formula & space group & case & theory & remark & result & experiment \\
\hline
ScPdF6 & P-1 & - & DFT (r2SCAN) & doubtful & lattice parameter b 5.121 Å & - \\
MgPtCuIn & F$\bar{4}$3m & - & PET-OMAD-S (machine-learned potential) & - & ΔH$_f$ -0.40 eV atom⁻¹ & - \\
ordered Sn$_{0.8}$Ge$_{0.2}$Se & I4 & - & hybrid DFT (HSE06) & - & ΔH$_f$ -0.34 eV atom⁻¹ & - \\
HfTaNb & Imma & - & hybrid DFT (HSE06) & without LO-TO splitting & highest Γ-point phonon frequency 254 cm^-1 & - \\
MgFeF6 & R-3 & +2.4% biaxial strain in the (0001) plane, other dimensions held & OFR2 & - & magnetization M 0.50 Bohr magnetons per atom & - \\
BaCaAg$_2$Zn$_2$ & P$\bar{3}$m1 & - & optB88-vdW & - & ΔH$_f$ -0.35 eV atom⁻¹ & - \\
CaTiIr$_2$ & P4/mmm & - & DFT-PBEsol & - & density of states within about 0.2 eV of the Fermi energy 0.392 states/eV per atom; VRH shear modulus G 69.74 GPa; isotropic Young's modulus in the Voigt–Reuss–Hill (VRH) scheme 181.0 GPa; elastic stiffness coefficient c$_{11}$ 266.2 GPa; elastic stiffness coefficient c$_{12}$ 88.03 GPa; elastic stiffness coefficient c$_{13}$ 100.7 GPa & - \\
CuNiCo4 & F-43m & - & DFT (LDA) & - & magnetization M 1.21 Bohr magnetons per atom & - \\
MgGe$_2$ & R$\bar{3}$m & - & vdW-DF2 & - & density of states within about 0.2 eV of the Fermi energy 0.277 states/eV per atom; ⟨v$_F$⟩ 7.272 10⁵ m/s & - \\
Ta$_3$NbW$_2$Mo$_2$ & Pmm2 & - & DFT-PBEsol & - & volume 16.4 Å^3/atom & - \\
L21 MnFe2Ga & Fm-3m & - & DFT (r2SCAN) & not the ground state & density ρ 7.907 g/cc; mean NN distance 2.526 Å; lattice parameter a 5.834 Å; mean bond length between the Fe site and its 8 nearest neighbours 2.526 Å & - \\
chalcopyrite zinc tin arsenide & - & - & optPBE-vdW & - & volume 26.7 Å^3/atom & volume 25.04 Å³/atom (diffraction) \\